First-principles data

HSE06 run on rocksalt zirconium monocarbide finished: electronic DOS in a window of about ±0.4 eV centered on the Fermi energy = 0.095 states/eV per atom
HSE06+D3 run on S4VY (P-1) finished: lowest optical phonon frequency at Γ (imaginary shown as negative) = 79.25 cm-1
optB86b-vdW run on AuCaPt2Y2 (I4mm) finished: electronic DOS in a window of about ±0.4 eV centered on the Fermi energy = 0.567 states/eV per atom
r²SCAN+D3(BJ) run on S2Sb (C2/m) finished: volume = 23.2 Å³ per atom
r2SCAN run on gamma-germanium(IV) nitride (Fd-3m), -1% uniaxial strain along [001] finished: volume = 9.9 Å³ per atom
r²SCAN+D3(BJ) run on beta-V2O5 (P21/m), +1.2% uniaxial strain along [100] finished: volume = 11.3 Å³ per atom; vs measured: unstrained V2O5 (Pmmn): volume 12.80 Å³/atom (292 K, diffraction)
HSE06 run on AlGa3P2Sb2 (Cmm2), +4.5% uniaxial strain along [001] finished: volume = 24.9 Å³ per atom
HSE06 run on magnesium orthovanadate (Cmce), +1% biaxial strain in the (100) plane finished: theoretical E_g^dir = 4.950 eV; vs measured: unstrained Mg3V2O8 (Cmce): optical gap 3.85 eV (fundamental absorption boundary, optical absorption)
PET-OMAD-S (machine-learned potential) run on AsNbPTa (Pc) finished: lowest optical phonon frequency at Γ (imaginary shown as negative) = 103.9 cm-1
PET-OMat-S+D3(BJ) (machine-learned potential) run on Br2Cl4InTl (P1) finished: volume = 29.4 Å³ per atom
r2SCAN run on InAl3AsSb3 (Cm) finished: formation energy = -0.31 eV/atom
HSE06+D3(BJ) run on AgAsEu4 (Cmmm) finished: volume = 31.3 Å³ per atom
PET-OMAD-S (machine-learned potential) run on As2CaSrZn (Cmc2_1), +1.6% biaxial strain in the (100) plane, other dimensions held finished: lowest optical phonon frequency at Γ (imaginary shown as negative) = 75.81 cm-1
rev-vdW-DF2 run on AlB2N3 (Cm), at 5 GPa (remark: without LO-TO splitting) finished: highest Γ-point phonon frequency = 1313 cm-1
optPBE-vdW run on PdTa3 (Pm-3n) finished: incompressibility = 204 GPa
LDA run on Mn4SSeTe2 (R3m), on the lattice of Zn4SSeTe2 finished: electronic DOS in a window of about ±0.2 eV centered on the Fermi energy = 0.893 states/eV per atom, spin polarization near E_F = -28.86 %, maximum local spin moment = 4.010 μB